Simulation summary

When gamma-lithium iron dioxide is calculated with PBEsol (remark: doubtful), the volume is 8.1 Å³ per atom.
We ran PET-OMAD-S (machine-learned potential) on KLi₂LuSb₂ [P3̄m1, #164] and found that its volume is 26.3 Å³ per atom.
When ordered Cs₂Rb₀.₅K₀.₅As [P6̄m2, #187] is calculated with PBEsol, the volume is 43.5 Å³ per atom.
When ordered In₀.₂₅Ga₀.₇₅P₀.₅As₀.₅ [Cm, #8] is calculated with PBEsol, the volume is 22.6 Å³ per atom.
When CaMg₂CdSe₄ [I4/mmm, #139] is calculated with LDA, the volume is 21.5 Å³ per atom.
When Ti₂SiAsTe₂ [P4̄m2, #115] is calculated with rVV10, the volume is 21.8 Å³ per atom.
We ran r2SCAN on Sr₄PbO₆ [R3̄c, #167] and found that its volume is 16.1 Å³ per atom.
When BaCo₂Si₂ [I4/mmm, #139] is calculated with r2SCAN, the volume is 18.7 Å³ per atom.
As measured, NaAlSi (P4/nmm) has a volume of 21.03 Å³/atom (diffraction). We ran LDA on NaAlSi [P4/nmm, #129] and found that its volume is 19.9 Å³ per atom.
When Lu4Hf3O12 [P-1] is calculated with PBEsol, the volume is 12.5 Å³ per atom.
When Na₂SnCl₄ [Cmmm, #65] is calculated with HSE06, the volume is 27.8 Å³ per atom.
In the lab, K2UO4 (I4/mmm) shows a volume of 17.62 Å³/atom (diffraction). We ran MACE-MPA-0 (machine-learned potential) on K2UO4 [I4/mmm] and found that its volume is 18.4 Å³ per atom.
In experiments on Cs2TaCl6 (Fm-3m), the volume is 30.10 Å³/atom (200 K, diffraction). When Cs2TaCl6 [P-3m1] is calculated with vdW-DF-C09, the volume is 28.0 Å³ per atom.
We ran HSE06 on BaCaZnN₂ [I4mm, #107] and found that its volume is 19.8 Å³ per atom.
We ran SOGGA on Na₅AuBr₂Cl₂ [C2/m, #12] and found that its volume is 24.2 Å³ per atom.
We ran r2SCAN+rVV10 on La₂NiAu₂ [C2/m, #12] and found that its volume is 23.8 Å³ per atom.